When diamond cubic Si is calculated with TPSS, the average volume per atom is 20.2 Å^3/atom. When it is measured, the volume is 20.02 Å³/atom (298 K, diffraction). When TaMoC2 in #25 is calculated with DFT-PBEsol, the average volume per atom is 10.7 Å^3/atom. When NbRhCoAg in #47 (+3% biaxial strain in the (001) plane) is calculated with DFT-r2SCAN, the average volume per atom is 14.8 Å^3/atom. We ran DFT-PBEsol on O3-NaRhO2 in R-3m and found that its average volume per atom is 10.7 Å^3/atom. Experiment gives NaRhO2 (R-3m) a volume of 10.75 Å³/atom (diffraction). When TaWMoRu in #216 (+2% biaxial strain in the (001) plane) is calculated with MACE-MPA-0 (machine-learned potential), the average volume per atom is 16.2 Å^3/atom. We ran rVV10 on ordered Ta0.5Nb0.5Se1.5Te0.5 in #156 and found that its average volume per atom is 24.3 Å^3/atom. When Ru2PtNi in #156 (-1% biaxial strain in the (0001) plane) is calculated with DFT-r2SCAN, the average volume per atom is 13.2 Å^3/atom. When RbCd4As3 in #166 is calculated with DFT-PBE, the average volume per atom is 28.2 Å^3/atom. Experimentally, it has a volume of 26.70 Å³/atom (200 K, diffraction). When Co2OS in #187 (at 10 GPa) is calculated with DFT-PBEsol, the average volume per atom is 9.6 Å^3/atom. We ran non-SCC DFTB (tight binding) on SiO2 in #20 (-1% biaxial strain in the (001) plane) and found that its average volume per atom is 13.6 Å^3/atom. In the lab, unstrained SiO2 (C2221) shows a volume of 15.08 Å³/atom (diffraction). When Mg2SSe in P3m1 is calculated with DFT (LDA), the average volume per atom is 24.1 Å^3/atom. We ran DFT-PBE on MoSi2-type OsAl2 and found that its average volume per atom is 14.1 Å^3/atom. We ran DFT-PBE on delta-WN in #187 (-1.5% biaxial strain in the (11-20) plane) and found that its average volume per atom is 10.2 Å^3/atom. As measured, unstrained WN (P-6m2) has a volume of 10.23 Å³/atom (diffraction). We ran DFT-PBE on V2N in #136 and found that its average volume per atom is 10.7 Å^3/atom. We ran PET-OMat-S (machine-learned potential) on ordered Mg0.5Zn0.5Se in #166 and found that its average volume per atom is 20.2 Å^3/atom. When Sc5InN6 in #65 (-1% biaxial strain in the (001) plane) is calculated with DFT-PBEsol, the average volume per atom is 11.2 Å^3/atom.